DFT results

Sn2S3Se in Pm, ultrathin sheet, 1 ML; r²SCAN+rVV10 (remark: doubtful); CBM effective mass: 0.35 m_e
LiPd7 in Fm-3m, neutral palladium vacancy defect (next to 2 Li and 10 Pd), simulation box of 32 atoms; r2SCAN (remark: doubtful); D(E) averaged from about 0.4 eV below to about 0.4 eV above E_F: 1.098 states/eV per atom
Ag2InGaSe4 in I-4, (100) surface, thickness t = 15.0 Å; PET-OMat-S+D3(BJ) (machine-learned potential); surface formation energy: 0.72 J m⁻²
Li2PNO2 in Cmc21, neutral N vacancy, 48-atom cell; r²SCAN+D3(BJ)-ATM; net spin magnetization integrated over the cell: 1 μB; largest atomic spin magnetic moment: 0.081 μB
SnGe3SeSTe2 in Pm; PBE; atomic volume: 26.8 Å^3/atom
Li2AuP in P63/mmc, Zn substituting for Li, 1 in 16; PBE; unit-cell parameter a: 4.303 angstrom; lattice parameter c: 7.784 angstrom; mean dopant–neighbour distance over the 11 closest atoms: 2.749 angstrom; lattice volume change on a per-atom basis: 0.299 %
MoB4 in Immm; PBEsol; computed energy gap: 0.00 eV
VFeCoAl in F-43m; LDA; D(E) averaged from about 0.2 eV below to about 0.2 eV above E_F: 0.953 states/eV per atom; mean magnitude of the group velocity on the Fermi surface: 1.633 10⁵ m/s; DOS spin polarization near E_F: 53.38 %; largest atomic spin magnetic moment: 0.496 μB
C14 TaCr2; MACE-MPA-0 (machine-learned potential); formation energy per atom: -0.12 eV per atom; vs expt.: TaCr2 (phase not stated): formation enthalpy = -27 kJ/mol
AgGaS2 (silver gallium sulfide), (110)-oriented film, thickness t ≈ 8 Å (ordered-cell indices), Se substitution at the outermost S sites; PBE; E_vac − E_VBM: 5.85 eV
Li2PbGeSe4 in I-4, antimony at the lead position, 1/4 substitution; PBE+D3(BJ) (remark: doubtful: it includes the strain energy of another functional's geometry); substitution energy: 1.43 eV
β-BaZn2As2 in I4/mmm, (101) surface, thickness t = 7.8 Å; PET-OMAD-S (machine-learned potential); surface formation energy: 0.59 J m⁻²
SnGeSeTe in Pmc21, ultrathin sheet, 1 ML; LDA; computed minimum direct band gap: 0.917 eV
rhombohedral Sb in R-3m, (0001) surface, 14.7 Å film; LDA (remark: doubtful: it includes the strain energy of another functional's geometry); surface formation energy: 0.36 J m⁻²
2H-PbI2 in P-3m1, sheet, 1 layer; CHGNet 0.3.0+D3(BJ) (machine-learned potential); cleavage energy E_cl: 0.19 J m⁻²
Cu3BrI2 in Imm2; PBE (remark: without LO-TO splitting); highest phonon wavenumber at q = 0 (without LO–TO splitting): 147 1/cm
beta-Ga2O3 in C2/m; MACE-MPA-0 (machine-learned potential); atomic volume: 10.9 Å^3/atom; vs expt.: volume = 10.44 Å³/atom (273 K, diffraction)
Li2NbSbO6 in R-3, neutral antimony vacancy defect, simulation box of 40 atoms; PBE (remark: doubtful: the cells may differ in a second way, such as a distortion that only some of them made, so their differences needn't come from the stated change); mean radial displacement of the defect's first coordination shell (positive outward): 0.253 angstrom; maximum displacement of a host atom from its unrelaxed position: 2.692 angstrom
GeSiO4 in Cmmm, neutral germanium vacancy defect, +2% biaxial strain in the (001) plane ({001} in the parent tetragonal cell), 24-atom supercell, referenced to the pure elements; PBEsol+D3 (remark: doubtful: it includes the strain energy of another functional's geometry); defect formation enthalpy ΔH_f: 10.31 eV
Hf3Zr3N4 in Cm, oxygen at the nitrogen position (site 4 of 4), dopant: O, 25%; PBEsol; D(E) averaged from about 0.4 eV below to about 0.4 eV above E_F: 0.454 states/eV per atom
NbW3S7Se in P3m1, chlorine at the sulfur position (site 1 of 7), 1/21 substitution; GFN1-xTB (tight binding) (remark: doubtful: the average over energy may be far from the value at the Fermi level itself, and can even change the other way); D(E) averaged from about 0.4 eV below to about 0.4 eV above E_F: 0.240 states/eV per atom
CaPd2As2, (100) film, about 9 Å thick (on the ordered crystal's own axes), with Si for the outermost As; r2SCAN; workfunction: 4.10 eV
TiSnS3Se in P3m1, bismuth at the tin position, 1/4 substitution; LDA (remark: doubtful); net spin magnetization integrated over the cell: 0.000 μB; largest atomic spin magnetic moment: 0.000 μB
In2Al2P3As in Cm; r2SCAN; formation energy per atom: -0.54 eV per atom
ZrTiN2 in R-3m, (10-10) surface, thickness t = 4.5 Å; RPBE (remark: doubtful: it includes the strain energy of another functional's geometry); surface formation energy: 2.53 J m⁻²
Mo3VS2Te6 in Pmm2, Bi substituting for Te (next to 2 Mo and 1 V), 16.7% Bi; rev-vdW-DF2; unit-cell parameter a: 3.383 angstrom; unit-cell edge length b: 14.20 angstrom; lattice parameter c: 5.911 angstrom; mean dopant–neighbour distance over the 3 closest atoms: 2.904 angstrom; lattice volume change on a per-atom basis: 0.679 %
MgGeAs2 (magnesium germanium arsenide) in Pna21, (010) surface, thickness t = 8.4 Å; PET-OMat-S (machine-learned potential); surface formation energy: 0.46 J m⁻²
W2Mo2S5Se3 in Pm, neutral antisite selenium on the molybdenum sublattice (next to 5 S and 1 Se), simulation box of 24 atoms; rev-vdW-DF2; computed max. energy gap near E_F: 0.480 eV; computed energy gap between occupied and unoccupied states: 0.000 eV
In2TaSbO8 in Cm; SevenNet-0+D3(BJ) (machine-learned potential); θ_D from elastic constants: 308.8 K
InBNAs in R3m, (11-20) surface, thickness t = 3.5 Å; PBEsol; electron affinity: 3.51 eV
villiaumite (sodium fluoride); HSE06@PBE; computed energy gap: 8.51 eV; vs expt.: band gap = 11.5 eV
Pt (platinum) in Fm-3m, (111) surface, thickness t = 16.0 Å; PBE; mean distance to the closest neighbouring atom: 2.798 angstrom; slab thickness between the outermost nuclei: 13.73 angstrom; closest atom–atom distance: 2.795 angstrom